{"formula": "Au3In", "sg": "Pm-3m", "expt.": "Au3In (Pmmn): volume = 17.98 Å³/atom (diffraction)", "xc": "PBEsol", "volume per atom [Å3/atom]": 17.9}
{"formula": "CuInSnTe4", "sg": "I-4", "xc": "LDA", "volume per atom [Å3/atom]": 31.4}
{"formula": "Ge3Si5", "sg": "R3m", "case": "under uniaxial strain of -1.6% in the [0001] direction", "xc": "PBEsol", "volume per atom [Å3/atom]": 20.8}
{"formula": "Zr2RuIn", "sg": "P4/mmm", "case": "at 16 GPa", "xc": "r²SCAN", "volume per atom [Å3/atom]": 18.0}
{"formula": "CoIr2NiSi2", "sg": "I-4", "xc": "r²SCAN+rVV10", "volume per atom [Å3/atom]": 13.4}
{"formula": "Ga2NP", "sg": "P3m1", "xc": "rSCAN", "remark": "doubtful: the cell isn't fully relaxed", "volume per atom [Å3/atom]": 15.6}
{"formula": "PtAgCu", "sg": "I4mm", "xc": "PBEsol", "volume per atom [Å3/atom]": 14.3}
{"formula": "MgRuPdIn", "sg": "F-43m", "case": "-1.6% biaxial strain in the (111) plane", "xc": "r²SCAN", "volume per atom [Å3/atom]": 15.6}
{"formula": "Os2B3", "sg": "P63/mmc", "xc": "PBEsol", "volume per atom [Å3/atom]": 9.5}
{"formula": "In3P2As", "sg": "P63mc", "xc": "PET-MAD-S 1.6+D3(BJ) (machine-learned potential)", "volume per atom [Å3/atom]": 26.2}
{"formula": "YCo2BSi", "sg": "I4mm", "xc": "TM", "volume per atom [Å3/atom]": 12.6}
{"formula": "Zr8AgAuIn2", "sg": "C2/m", "xc": "HISS+SOC", "volume per atom [Å3/atom]": 21.8}